DFT results

With WC, we obtain for LaRbS2 (space group #166) (in the RbLaSe2 lattice) (remark: doubtful) a hole effective mass m_h* harmonically averaged over directions of 0.819 m₀.

Calculations on ordered In2S0.5Se2.5 (space group #12) with r²SCAN yield a volume of 25.7 Å^3/atom.

With GAM, we obtain for MoS5Se3W2Zr (space group #6) a N(E) within ~0.4 eV of E_F of 0.299 states/eV per atom.

With GW (G₀W₀@PBEsol), we obtain for rhombohedral aluminium fluoride a theoretical energy gap of 12.48 eV. Measurements on it find a band gap of 11.0 eV (approximate value).

With GGA-PBEsol, we obtain for PbSe2 (lead diselenide) (space group #62) a volume of 29.9 Å^3/atom.

With MS0, we obtain for ordered Mg0.5Cd0.5Se (space group #12) a theoretical minimum direct energy gap of 0.821 eV.

With LDA, we obtain for C5H6N2S5 (space group #2) a hole effective mass m_h* harmonically averaged over directions of 3.293 m₀.

With GGA-PBEsol, we obtain for Al4Ru5Ti (space group #123) (P = 10 GPa) a N(E) within ~0.2 eV of E_F of 0.718 states/eV per atom.

Calculations on ordered InAs0.5P0.5 (space group #123) with PET-OMAD-S (machine-learned potential) yield an E − E(P4/nmm ordering) of 6.567 meV per atom.

Calculations on ordered Cd0.75Zn0.25Se0.25Te0.75 (space group #156) with GGA-PBEsol yield a theoretical minimum direct energy gap of 0.372 eV.

With GFN1-xTB (tight binding), we obtain for ordered Hf0.2Ti0.8N (space group #139) a shear modulus (VRH average) of 110.2 GPa, an E_Hill of 283.8 GPa, a single-crystal elastic constant C11 of 389.5 GPa, a single-crystal elastic constant C12 of 150.8 GPa, a single-crystal elastic constant C13 of 139.8 GPa and a single-crystal elastic constant C33 of 368.8 GPa. As measured, Hf0.2Ti0.8N (alloy, Fm-3m) has a Young's modulus of 447 GPa (film, Berkovich nanoindentation).

With RPA@r²SCAN, we obtain for SSe2Te3Zr3 (space group #156) an enthalpy of formation of -1.29 eV/atom.